rutile germanium oxide (P4_2/mnm), (001) in-plane biaxial strain of -1.2%; rigid-ion Morse (force field); volume per atom: 9.3 A^3/atom [experiment: unstrained GeO2 (P42/mnm): volume 9.21 Å³/atom (diffraction)]
SnGe2O6 (C222); MACE-MPA-0 (machine-learned potential); volume per atom: 18.7 A^3/atom